DFT results

CsPbBrCl₂ [P4/mmm], (100) biaxial strain, ε = -1% by GLLB-SC => theoretical smallest direct gap 3.004 eV; vs lab value: unstrained CsPbBrCl2 (alloy, Pnma): band gap = 2.88 eV